r2SCAN+U run on LaMnTeO6 [C2/c] finished: bulk modulus divided by modulus of rigidity = 2.52, longitudinal wave velocity = 6.05 km/s, transverse acoustic velocity = 3.08 km/s, average speed of sound = 3.45 km/s, Debye temperature θD = 431 K, minimum lattice thermal conductivity κ_min = 1.2 W/m·K
r²SCAN run on Ti-Fe-Al compound TiFeAl5 [P4/mmm] (remark: metallic, and in good metals electrons carry most of the heat) finished: bulk modulus divided by modulus of rigidity = 1.41, longitudinal wave velocity = 7.65 km/s, transverse acoustic velocity = 4.62 km/s, average speed of sound = 5.10 km/s, Debye temperature θD = 612 K, minimum lattice thermal conductivity κ_min = 1.5 W/m·K
r2SCAN+rVV10 run on lanthanum zirconium antimonide (LaZrSb2) [R-3m] (remark: metallic, and in good metals electrons carry most of the heat) finished: bulk modulus divided by modulus of rigidity = 1.92, longitudinal wave velocity = 4.38 km/s, transverse acoustic velocity = 2.43 km/s, average speed of sound = 2.71 km/s, Debye temperature θD = 262 K, minimum lattice thermal conductivity κ_min = 0.54 W/m·K
r²SCAN run on La3Zn2Al4 [C2/m] (remark: metallic, and in good metals electrons carry most of the heat) finished: bulk modulus divided by modulus of rigidity = 1.43, longitudinal wave velocity = 4.85 km/s, transverse acoustic velocity = 2.91 km/s, average speed of sound = 3.22 km/s, Debye temperature θD = 331 K, minimum lattice thermal conductivity κ_min = 0.71 W/m·K
r²SCAN run on titanium [Cmcm] (remark: metallic, and in good metals electrons carry most of the heat) finished: bulk modulus divided by modulus of rigidity = 2.09, longitudinal wave velocity = 6.00 km/s, transverse acoustic velocity = 3.24 km/s, average speed of sound = 3.62 km/s, Debye temperature θD = 417 K, minimum lattice thermal conductivity κ_min = 1.0 W/m·K; vs experiment: Ti (P63/mmc): longitudinal speed of sound = 6130 m/s (293 K), transverse speed of sound = 3.1 km/s (iodide titanium crystal bar), mean speed of sound = 3.499 km/s (Debye average of CRC Handbook measured speeds); Ti (α, A3, P63/mmc): Debye temperature = 415 K
r²SCAN run on Sr2RhPt3In4 [P-4m2] (remark: metallic, and in good metals electrons carry most of the heat) finished: bulk modulus divided by modulus of rigidity = 5.01, longitudinal wave velocity = 3.46 km/s, transverse acoustic velocity = 1.37 km/s, average speed of sound = 1.56 km/s, Debye temperature θD = 163 K, minimum lattice thermal conductivity κ_min = 0.43 W/m·K
r²SCAN run on vanadium nickel ruthenium germanide (VNiRuGe) [I-4m2] (remark: metallic, and in good metals electrons carry most of the heat) finished: bulk modulus divided by modulus of rigidity = 3.40, longitudinal wave velocity = 5.90 km/s, transverse acoustic velocity = 2.71 km/s, average speed of sound = 3.06 km/s, Debye temperature θD = 390 K, minimum lattice thermal conductivity κ_min = 1.2 W/m·K
r2SCAN+rVV10 run on C22H20N2O8 [P-1] finished: bulk modulus divided by modulus of rigidity = 2.13, longitudinal wave velocity = 4.35 km/s, transverse acoustic velocity = 2.33 km/s, average speed of sound = 2.61 km/s, Debye temperature θD = 373 K, minimum lattice thermal conductivity κ_min = 1.2 W/m·K
r²SCAN run on K4P2Se6·4H2O [Cmce] finished: bulk modulus divided by modulus of rigidity = 2.51, longitudinal wave velocity = 3.27 km/s, transverse acoustic velocity = 1.67 km/s, average speed of sound = 1.87 km/s, Debye temperature θD = 210 K, minimum lattice thermal conductivity κ_min = 0.52 W/m·K
r²SCAN run on filled skutterudite EuRu4Sb12 (remark: metallic, and in good metals electrons carry most of the heat) finished: bulk modulus divided by modulus of rigidity = 1.99, longitudinal wave velocity = 4.54 km/s, transverse acoustic velocity = 2.49 km/s, average speed of sound = 2.77 km/s, Debye temperature θD = 286 K, minimum lattice thermal conductivity κ_min = 0.64 W/m·K; vs experiment: Debye temperature = 262 K (filled skutterudite, single crystal, calorimetric, fitted together with an Einstein mode)
r²SCAN run on Nb-V-W compound Nb2V5W4 [P-1] (remark: metallic, and in good metals electrons carry most of the heat) finished: bulk modulus divided by modulus of rigidity = 3.47, longitudinal wave velocity = 5.19 km/s, transverse acoustic velocity = 2.37 km/s, average speed of sound = 2.67 km/s, Debye temperature θD = 321 K, minimum lattice thermal conductivity κ_min = 0.90 W/m·K
r²SCAN run on BaSr5 [P-62m] (remark: metallic, and in good metals electrons carry most of the heat) finished: bulk modulus divided by modulus of rigidity = 1.50, longitudinal wave velocity = 2.80 km/s, transverse acoustic velocity = 1.66 km/s, average speed of sound = 1.84 km/s, Debye temperature θD = 142 K, minimum lattice thermal conductivity κ_min = 0.23 W/m·K
r²SCAN run on Mg-Rh-Pt compound Mg6Rh2Pt [P-3m1] (remark: metallic, and in good metals electrons carry most of the heat) finished: bulk modulus divided by modulus of rigidity = 1.91, longitudinal wave velocity = 4.91 km/s, transverse acoustic velocity = 2.73 km/s, average speed of sound = 3.04 km/s, Debye temperature θD = 354 K, minimum lattice thermal conductivity κ_min = 0.88 W/m·K
r2SCAN+rVV10 run on calcium tin selenide (Ca4SnSe5) [C2/m] finished: bulk modulus divided by modulus of rigidity = 1.59, longitudinal wave velocity = 4.82 km/s, transverse acoustic velocity = 2.82 km/s, average speed of sound = 3.13 km/s, Debye temperature θD = 314 K, minimum lattice thermal conductivity κ_min = 0.66 W/m·K
r²SCAN run on calcium silicon nitride [P21/c] finished: bulk modulus divided by modulus of rigidity = 3.08, longitudinal wave velocity = 7.39 km/s, transverse acoustic velocity = 3.52 km/s, average speed of sound = 3.95 km/s, Debye temperature θD = 506 K, minimum lattice thermal conductivity κ_min = 1.5 W/m·K
r²SCAN run on TaNb5Mo6 [Immm] (remark: metallic, and in good metals electrons carry most of the heat) finished: bulk modulus divided by modulus of rigidity = 2.93, longitudinal wave velocity = 5.73 km/s, transverse acoustic velocity = 2.78 km/s, average speed of sound = 3.12 km/s, Debye temperature θD = 364 K, minimum lattice thermal conductivity κ_min = 0.96 W/m·K